Calculated properties

1. Bi2Cr2BaO (P4/mmm): HSEsol net magnetic moment μ 1.01 μB/atom
2. Pt3Fe (P4/mmm), 3 GPa: RPBE net magnetic moment μ 0.00 μB/atom; vs measured: Fe0.25Pt0.75 (alloy, Fm-3m) at ambient pressure: saturation moment per atom = 0.94 μB (4.2 K, magnetization)